Computed values

crystal & space group & system & expt. & functional & remark & volume [Å³/atom] \\
\hline
SnSi4Ge5 & R3m & - & - & r2SCAN & - & 22.7 \\
CsH & R3m & - & CsH (Fm-3m): volume = 32.40 Å³/atom (diffraction) & MS1 & - & 33.5 \\
YV2Ga2 & I4/mmm & - & - & r2SCAN & - & 17.5 \\
w-BN & P63mc, No. 186 & - & BN (F-43m): volume = 5.91 Å³/atom (diffraction) & MACE-MPA-0+D3(BJ) (machine-learned potential) & - & 5.8 \\
SrPdO3 & C2/m & +1% biaxial strain in the (010) plane & - & r2SCAN & - & 13.8 \\
AuS2Br & C2221, No. 20 & - & - & r²SCAN+D4 & - & 26.4 \\
LaPdMnGe2 & I-4m2 & at 20 GPa & - & HSE06 & doubtful & 17.0 \\
In2SbGaAlAs5 & Cm, No. 8 & +1.5% uniaxial strain parallel to [001] & - & r2SCAN & - & 26.9 \\
ScNaS2O8 & P-3m1, No. 164 & - & - & LDA & - & 12.3 \\
RbPbI3 & Pnma & - & - & r2SCAN & - & 44.3 \\
ScCu2CrN & P4/mmm, No. 123 & - & - & PBEsol & - & 12.3 \\
V2SiMoC4 & P3m1 & -1% biaxial strain in the (0001) plane & - & PET-MAD-S 1.6 (machine-learned potential) & - & 11.3 \\
HfRuIrAl & F-43m & -1% uniaxial strain along [111] & - & HSEsol & - & 14.7 \\
B2NP & Pmn21, No. 31 & pressurized to 12 GPa & - & PET-OMat-S (machine-learned potential) & - & 8.2 \\
Be2Sn2PAs3 & C2 & +3% biaxial strain in the (001) plane & - & HSE06 & - & 22.4 \\
InAl3Sb4 & P-43m & - & - & PBEsol & - & 30.5 \\